Mg2Ta2O7 in P-1, spin polarization neglected
functional: r²SCAN
average volume per atom: 11.3 Å³ per atom

CaMoO3 in Pnma
functional: r2SCAN+U
maximum local moment m_max: 1.02 Bohr magnetons
μ_0M_s: 0.00 T
FM stabilisation energy against the most favourable competing order: -62 meV per magnetic atom

LiScSi in F-43m
functional: r²SCAN
modulus of elasticity in shear: 32 GPa
modulus of elasticity: 82 GPa

SrAg2F4 in I4/mmm
functional: HSE06
theoretical E_g: 2.08 eV

Ca2CuZnGeAs in P-6m2
functional: r²SCAN
density ρ: 4.76 g cm⁻³
energy relative to competing phases: 4 meV atom⁻¹
E_coh: 3.49 eV/atom
DOS at E_F: 0.07 per eV per atom

GeRuO3 in Cmc21
functional: r²SCAN
maximum local moment m_max: 0.98 Bohr magnetons
μ_0M_s: 0.00 T
abs(P(E_F)): 0.00 %

Mg3W7N12 in R-3
functional: r²SCAN
average volume per atom: 10.2 Å³ per atom

(103)-oriented K2Na7Sb3 surface in I4/mmm
functional: r²SCAN
IP: 2.26 eV

TcCCl7 in P-1
functional: r2SCAN+rVV10
heat of formation: -0.60 eV/atom

Hf3V7CrAl in P3m1
functional: r²SCAN
density ρ: 8.31 g cm⁻³
energy relative to competing phases: 105 meV atom⁻¹
E_coh: 4.90 eV/atom
DOS at E_F: 0.78 per eV per atom

SrYAlTiO6 in P21
functional: r²SCAN
heat of formation: -3.51 eV/atom

Ru4C in Cmmm
functional: r²SCAN
theoretical E_g: 0.00 eV

ScW4B in Pmmn
functional: r²SCAN
remark: the magnetic order is undecided
maximum local moment m_max: 0.60 Bohr magnetons
μ_0M_s: 0.06 T
abs(P(E_F)): 13 %
FM stabilisation energy against the most favourable competing order: 1 meV per magnetic atom

Mn2NiCu2Al in C2/m
functional: r²SCAN
maximum local moment m_max: 4.04 Bohr magnetons
μ_0M_s: 0.00 T
abs(P(E_F)): 0.00 %
FM stabilisation energy against the most favourable competing order: -124 meV per magnetic atom

CeScCdH7 in P1
functional: r2SCAN+rVV10
remark: the magnetic order is undecided
net magnetization: 0.09 μB per atom

ScIn3O6 in P1
functional: r²SCAN
density ρ: 6.29 g cm⁻³
energy relative to competing phases: 14 meV atom⁻¹
E_coh: 5.17 eV/atom

rock-salt TiN in Fm-3m
functional: r²SCAN
average volume per atom: 9.5 Å³ per atom
observed: volume 9.49 Å³/atom (diffraction)

TaVNi4 in P4/mmm
functional: r²SCAN
average volume per atom: 12.1 Å³ per atom

Li7MgMn6Se7Br7 in P3
functional: r2SCAN+U+rVV10
net magnetization: 0.00 μB per atom

LiZr8CoPd8Pb8 in P-42m
functional: r²SCAN
density ρ: 10.07 g cm⁻³
E_coh: 4.66 eV/atom
DOS at E_F: 0.279 per eV per atom

Fe7Co3Al10 in P2/m, double counting: fixed, bands: r2scan, kelvin: 600
functional: r2SCAN+DMFT at 600 K with a fixed double counting
magnetic-ion contribution to the states at the poorer edge of the DMFT gap (0 if there is no gap or a wide band sets it): 0.00 %

Fe9Sn in P-1
functional: r²SCAN
density ρ: 8.23 g cm⁻³
energy relative to competing phases: 24 meV atom⁻¹
E_coh: 4.50 eV/atom
DOS at E_F: 0.60 per eV per atom

AuInSe2 in P42/m
functional: r²SCAN
average volume per atom: 32.4 Å³ per atom

Rh5As4P in Pnma
functional: r2SCAN+rVV10
density ρ: 9.24 g cm⁻³
energy relative to competing phases: 80 meV atom⁻¹
E_coh: 5.06 eV/atom
DOS at E_F: 0.41 per eV per atom